C15 Laves phase CeIr2 by r2SCAN+D4 → site-resolved spin magnetic moment of Ce 0.32 μB
Tl2CeP2S7 in No. 14 by OFR2 → site-resolved spin magnetic moment of Ce 0.97 μB
CeNiC2 in No. 38 by HSE06+D3 → site-resolved spin magnetic moment of Ce 0.99 μB; vs measured: ordered moment 0.25 μB (orthorhombic CeNiC2 type, for Ce, neutron diffraction)
NaCeP2Se6 in No. 14 by r2SCAN0 → site-resolved spin magnetic moment of Ce 1.00 μB